## PtGaF6 (P-1)
r²SCAN results
computed lowest direct bandgap: 1.67 eV
computed electronic band gap E_g with SOC included: 1.54 eV

## SrGaNbO5 (C2/c)
HSE results
computed lowest direct bandgap: 4.62 eV
computed electronic band gap E_g with SOC included: 4.56 eV

## NaHg2GaF8 (P2/m)
r²SCAN results
computed lowest direct bandgap: 2.51 eV
computed electronic band gap E_g with SOC included: 2.40 eV

## C14H32N2O8P2 (P-1)
HSE results
computed lowest direct bandgap: 5.76 eV
computed electronic band gap E_g with SOC included: 5.67 eV

## α-Sr2V2O7 (P-1)
HSE results
computed lowest direct bandgap: 5.10 eV
computed electronic band gap E_g with SOC included: 5.06 eV
measured: band gap = 2.97 eV (powder, UV-visible absorption edge)

## FrLiMnS2 (I-4m2)
HSE results
computed lowest direct bandgap: 3.76 eV
computed electronic band gap E_g with SOC included: 3.46 eV

## Ti2VO5(OH) (P21/c)
HSE results
computed lowest direct bandgap: 2.46 eV

## AgMo2O2(PO4)(P2O7) (P21/c)
HSE results
computed lowest direct bandgap: 3.02 eV

## Ba3MgRu2O9 (P-3m1)
HSE results
computed lowest direct bandgap: 2.57 eV

## BaRe2O8·H2O (P-1)
r²SCAN results
computed lowest direct bandgap: 4.58 eV
computed electronic band gap E_g with SOC included: 4.50 eV

## C19H14F3OP (P-1)
HSE results
computed lowest direct bandgap: 5.00 eV
computed electronic band gap E_g with SOC included: 4.95 eV

## Rb3YSc2Se6 (C2/m)
HSE results
computed lowest direct bandgap: 3.07 eV
computed electronic band gap E_g with SOC included: 2.29 eV
computed smallest same-k valence-to-conduction gap with SOC: 3.04 eV

## C10H16N6NiO6 (P2_1/c)
HSE results
computed lowest direct bandgap: 3.07 eV

## NaCl-type RaO
r²SCAN results
computed lowest direct bandgap: 2.24 eV
computed electronic band gap E_g with SOC included: 2.11 eV

## Ca2CuO2F2 (I4/mmm)
HSE results
computed lowest direct bandgap: 3.55 eV

## Rb3AlS3 (C2/m)
HSE results
computed lowest direct bandgap: 3.87 eV
computed electronic band gap E_g with SOC included: 3.83 eV

## CaAmV2O8 (I-4m2)
HSE results
computed lowest direct bandgap: 2.20 eV

## K2NaAlBi2 (Ibam)
HSE results
computed lowest direct bandgap: 1.10 eV
computed electronic band gap E_g with SOC included: 0.52 eV
computed smallest same-k valence-to-conduction gap with SOC: 0.52 eV

## Ba2RhNbO6 (P6_3/mmc)
r²SCAN results
computed lowest direct bandgap: 2.07 eV

## Cs2KZrF6 (R-3)
r²SCAN results
computed lowest direct bandgap: 1.24 eV

## C22H13ClN2 (P-1)
HSE results
computed lowest direct bandgap: 2.78 eV
computed electronic band gap E_g with SOC included: 2.75 eV

## paraelectric LiTaO3
HSE results
computed lowest direct bandgap: 4.87 eV
computed electronic band gap E_g with SOC included: 4.73 eV
computed smallest same-k valence-to-conduction gap with SOC: 4.73 eV
measured: LiTaO3 (R3c): smallest direct gap = 4.9 eV (298 K), band gap = 4.7 eV

## SrAs2O4 (C2/m)
HSE results
computed lowest direct bandgap: 5.01 eV
computed electronic band gap E_g with SOC included: 4.94 eV

## TaOF3 (Cmcm)
HSE results
computed lowest direct bandgap: 4.85 eV
computed electronic band gap E_g with SOC included: 4.82 eV
computed smallest same-k valence-to-conduction gap with SOC: 4.82 eV

## RbCoHfS3 (P21/m)
HSE results
computed lowest direct bandgap: 1.35 eV
computed electronic band gap E_g with SOC included: 1.23 eV

## Na2As2Se5 (C2/m)
r2SCAN+rVV10 results
computed lowest direct bandgap: 0.46 eV

## KAlVBr6 (P-31c)
HSE results
computed lowest direct bandgap: 3.64 eV

## K2Fe3(P2O7)2·2H2O (P2_1/c)
HSE results
computed lowest direct bandgap: 3.88 eV

## Sc2(TeO3)3 (Pnma)
HSE results
computed lowest direct bandgap: 4.57 eV
computed electronic band gap E_g with SOC included: 4.50 eV
computed smallest same-k valence-to-conduction gap with SOC: 4.50 eV

## In5GaF8 (I-4)
HSE results
computed lowest direct bandgap: 3.17 eV
computed electronic band gap E_g with SOC included: 3.10 eV

## C12H12Br4N2O4 (C2/c)
HSE results
computed lowest direct bandgap: 4.63 eV
computed electronic band gap E_g with SOC included: 4.52 eV

## CaTa2O3(PO4)2 (C2/c)
HSE results
computed lowest direct bandgap: 5.04 eV
computed electronic band gap E_g with SOC included: 4.96 eV
computed smallest same-k valence-to-conduction gap with SOC: 4.96 eV